Computed values

With DD-r²SCANH with spin-orbit coupling, we obtain for orthorhombic LuCuSnS3 [Cmcm] a calculated band gap of 1.84 eV.

Calculations on tetragonal LuZn12 [I4/mmm] with a learned potential, at 300 K with vibrations, on a structure that the potential relaxed and DFT didn't yield a MLIP atomic volume at 300 K with phonon contributions of 15.62 A^3/atom.

With r²SCAN, we obtain for hexagonal ordered Na0.5Li0.5O [P63/mmc] (remark: without LO-TO splitting) a highest optical phonon frequency at Γ of 874 cm⁻¹.

Calculations on ilmenite-type MnGeO3 with r²SCAN+U yield a highest magnetic moment on any atom of 4.16 μB, a μ_0M_s of 0.00 T and a magnetic energy difference ΔE = E_other − EFM (lowest-energy other order) of -41 meV per magnetic atom. Measurements on it find an ordered moment of 4.6 μB (for Mn, at 4.2 K, by neutron diffraction, on a powder).

With r²SCAN, we obtain for BiMoSbO6 [Pca21] a static dielectric constant ε0 of 28.0.

With GW (G0W0@r²SCAN), we obtain for tetragonal CdZnGe2As4 [I-4] (start: r²SCAN) a calculated band gap of 0.62 eV.

Calculations on LuGa3 [Pm-3m] with isotropic Eliashberg theory in r²SCAN yield a r2SCAN-based critical temperature within the isotropic Migdal–Eliashberg formalism of 2.2 K. When LuGa3 (Pm-3m) is measured, the superconducting temperature is 2.3 K.

Calculations on orthorhombic NbOBr2F [Imm2] (gap: HSE06, wavelength: 589, thickness: 500) with an independent-particle absorption spectrum (r²SCAN, shifted to HSE06's gap) yield a calculated absorption onset relative to the band gap of 0.37 eV, a polarization anisotropy of the absorption onset of 0.30 eV, an α(589 nm) of 0.00 per μm and a theoretical maximum solar cell efficiency for a film 500 nm thick of 7.5 %.

With r²SCAN, we obtain for rhombohedral Sr2HfSnO6 [R-3] an electronic dielectric permittivity εel (r2SCAN meta-GGA) of 3.93.

Calculations on cubic ScMgCd2 [Fm-3m] with r²SCAN yield an atomic volume of 20.9 A^3/atom.

With r²SCAN+U, we obtain for rhombohedral LiMnF3 [R3c] a volumetric mass density of 3.60 g/cm³ and a decomposition energy (negative if stable) of 18 meV atom⁻¹.

Calculations on monoclinic Sr3GaGeN2 [P21/m] with r²SCAN+rVV10 yield a degree of current spin polarization (negative when minority-spin dominated) of 0.0 %, a square root of the Fermi-surface average of v_F² of 6.05 10⁵ m/s, a lowest Drude plasma frequency in any crystal direction of 0.42 eV, a ρλ product of 30.3 10⁻¹⁶ Ω m², a ρλ along the best axis of 10.4 10⁻¹⁶ Ω m² and a maximum plasma energy ħω_p of 5.48 eV.

With PBEsol, we obtain for tetragonal BaPdSn3 [I4mm] a logarithmically averaged phonon energy ħω_log of 10.2 meV and an electron–phonon coupling constant times mean square phonon energy of 50 meV².

Calculations on W3Pt [Pm-3n] with r²SCAN yield a volumetric mass density of 19.77 g/cm³, a decomposition energy (negative if stable) of 163 meV atom⁻¹, a cohesive energy Ec of 7.36 eV atom⁻¹ and a D(EF) of 0.88 per eV per atom.

With r²SCAN, we obtain for trigonal Sc2UO6 [P-31m] an atomic volume of 12.5 A^3/atom.

Calculations on δ-AlO(OH) [Pmn21] with PBEsol yield an atomic volume of 7.0 A^3/atom. Measurements on AlO(OH) (Pmn21) find a volume of 7.05 Å³/atom (diffraction).